First-principles data

As measured, ZrTiSe4 (P2/m) has a volume of 23.13 Å³/atom (diffraction). According to optB86b-vdW, the zirconium titanium selenide ZrTiSe4 in P2/m has a volume of 23.3 Å³ per atom. At the DFT-PBEsol level, the La-Sn-Bi compound LaSnBi in Cmcm shows a magnetic moment of 0.00 μB per atom. According to r2SCAN+U, the (012) surface of LuY7Cr8Te8O48 in P-1 (remark: may be polar) has a surface energy of 1.36 J/m². At the r2SCAN+D4 level, MoAs2O7 in P2_1/c shows a density of 4.22 g/cm³ and an energy above competing phases of 4 meV/atom. According to DFT-r2SCAN, the Sc-Zr compound Sc3Zr in Pm-3m has a density of 3.88 g/cm³, a cohesive energy of 4.36 eV/atom and a states at Fermi level of 1.503 per eV per atom. According to DFT-r2SCAN, the cesium copper selenide CsCuSe4 in P2_12_12_1 has a formation energy of -0.52 eV per atom. Measurements on YPd2Sn (Fm-3m) find a band gap of 0 eV (D0_3 (BiF3 type), a metal, no gap). At the DFT-r2SCAN level, the Y-Pd-Sn compound YPd2Sn in Fm-3m shows a computed band gap of 0.00 eV. According to r2SCAN+rVV10, the (111) surface of barium indium iodide Ba4InI3 in P2/c has a work function of 2.28 eV. According to the study of adsorption in HSE06+D4 (starting from r2SCAN+rVV10's structures), the (11-20) surface of bismuth scandium sulfide BiScS3 in R3c (slab: large) has an adsorption energy of H2O by HSE06+D4 of -1.38 eV. Measurements on Ga0.75In0.25Sb (alloy, F-43m) find a band gap of 0.5 eV (polycrystal, 300 K, electrical and optical). According to DFT-HSE06, the indium gallium antimonide InGa3Sb4 in P-43m has a computed least direct gap of 0.53 eV. According to DFT-r2SCAN, Y2Ni2In in P4/mbm has an energy of the cheapest swap of two unlike atoms of 1.76 eV. At the RPBE level, the (011) surface of molybdenum nitride Mo4N3 in Imm2 (remark: on the first side of (011), next to Mo) shows a barrier to splitting adsorbed N2 in RPBE of 0.71 eV, a transition-state energy for splitting N2 in RPBE of -0.55 eV and an energy of N2's fragments side by side in RPBE of -2.76 eV. According to DFT-PBEsol, Ta2BS in P6_3/mmc has a formation energy of -0.92 eV per atom. At the DFT-r2SCAN level, a single gold impurity atom in AlB2-type titanium diboride in P6/mmm shows a heat of solution of Au of 4.48 eV, a heat of solution of Au at saturation of 4.48 eV and a change of volume by one atom of Au of 5.9 Å³. At the r2SCAN+rVV10, without spin-orbit coupling, averaged at 300 K, over all directions level, the scandium titanium oxide Sc2Ti2O7 in I-4 shows a mean hole mass of 1.51 mₑ. According to revTPSS, Sc4SiS3 in I4/mmm has a density of 3.47 g/cm³ and a states at Fermi level of 0.36 per eV per atom. According to DFT-r2SCAN, the lanthanum copper zinc antimonide La16Cu15ZnSb32 in I-42m has a magnetic moment of 0.00 μB per atom. According to the study of adsorption in HSE06 (starting from r2SCAN's structures), the (102) surface of CdIn2GeN4 in I-42m (remark: at this coverage) has an adsorption energy of H by HSE06 of -1.42 eV. At the DFT-r2SCAN level, the thulium palladium germanide Tm3Pd4Ge4 in Immm shows a density of 10.19 g/cm³, an energy above competing phases of -11 meV/atom and a states at Fermi level of 0.55 per eV per atom. According to DFT-HSE06, K2N2O5 in P1 has a computed least direct gap of 4.34 eV. At the DFT (LDA) level, B19 MoIr in Pmma shows a shear modulus of 200 GPa and a Young's modulus of 506 GPa. At the DFT-r2SCAN level, a dilute Cu solute in Hf6CN5 in C2/m shows a heat of solution of Cu of 1.34 eV, a heat of solution of Cu at saturation of 1.34 eV, a change of volume by one atom of Cu of -0.7 Å³ and an excess of the heat at saturation over that from the element of 0.00 eV. According to DFT-r2SCAN, the (100) surface of AgSi29N40 in P1 (remark: may be polar) has a surface energy of 2.23 J/m². At the DFT-HSE06 level, the lead yttrium titanium oxide PbY4Ti3O14 in R-3m shows a computed least direct gap of 4.22 eV. At the r2SCANh level, the calcium molybdenum oxide CaMo2O4 in I-4m2 shows a formation energy of -2.23 eV per atom. According to a hydrogen-like model (on r2SCAN's band mass), cadmium on the indium site in AlInCu2SeS3 in P1 (remark: a hydrogen-like estimate) has a defect's deepest level, from the nearer band edge of 0.11 eV and a dopant acceptor level above the valence-band top of 0.11 eV. At the DFT-r2SCAN level, the Mg-Au-Ga compound Mg2AuGa in Fm-3m shows a computed band gap of 0.00 eV. At the DFT-r2SCAN level, InGa7Si8O28 in P1 shows a density of 4.34 g/cm³, an energy above competing phases of 39 meV/atom and a cohesive energy of 5.71 eV/atom. At the DFT-HSE06 level, BeCdSi2As4 in I-4 shows a computed least direct gap of 1.84 eV and a computed band gap with spin-orbit coupling of 1.70 eV. At the DFT-r2SCAN level, the Sc-Ru-Sn compound Sc6Ru5Sn in Immm shows a formation energy of -0.63 eV per atom. According to DFT-r2SCAN, the (210) surface of Lu2Au2Sn in P4/mbm has a surface energy of 1.22 J/m². According to DFT-r2SCAN, Pr6GeN4 in Cmcm has a shear modulus of 59 GPa and a Young's modulus of 148 GPa.